Crystal  Space group  Case  Theory  Compression modulus [GPa]  lab value
B2AsN  P-4m2  -  GGA-PBEsol  206  -
cadmium monosulfide  No. 36  -  GGA-PBEsol  62  CdS (hexagonal, P63mc): bulk modulus = 59 GPa (polycrystal, 293 K)
B1 columbium carbide  -  at p = 2 GPa  GGA-PBEsol  330  NbC (Fm-3m) at ambient pressure: bulk modulus = 320 GPa (298 K, isothermal)
Au2 Lu1  No. 139  -  PET-OMAD-S (machine-learned potential)  109  -
B2 N1 P1  No. 156  -  GGA-PBEsol  221  -
Cu1 Ir1  No. 59  -  r2SCAN meta-GGA  234  -
zinc-blende GaSb  F-43m  at 4 GPa  PET-OMAD-S (machine-learned potential)  67  GaSb (F-43m) at ambient pressure: bulk modulus = 57 GPa
Al1 Ga1 In1 N3  No. 156  -  PET-MAD-S 1.6+D3(BJ) (machine-learned potential)  180  -
delafossite copper(I) gallium oxide  -  -  BLYP  132  bulk modulus = 202 GPa (delafossite, powder)
ordered Ta$_{0.5}$Nb$_{0.5}$C  No. 123  -  PET-MAD-S 1.6 (machine-learned potential)  235  -
wurtzite cadmium(II) telluride  -  -  Stillinger-Weber (force field)  28  CdTe (zincblende, F-43m): bulk modulus = 42 GPa (powder, high-pressure XRD)
lithium gallium diselenide  No. 122  -  DFT-LDA  43  -
Cu  Fm-3m  -  GGA-PBEsol  169  bulk modulus = 142 GPa (isothermal)
Al3 Cu1  No. 123  -  GGA-PBEsol  98  -
galena (lead monosulfide)  No. 225  -  DFT-LDA  65  bulk modulus = 62.8 GPa (rocksalt (B1))
ordered Al$_{0.75}$In$_{0.25}$  No. 221  -  GGA-PBEsol  65  -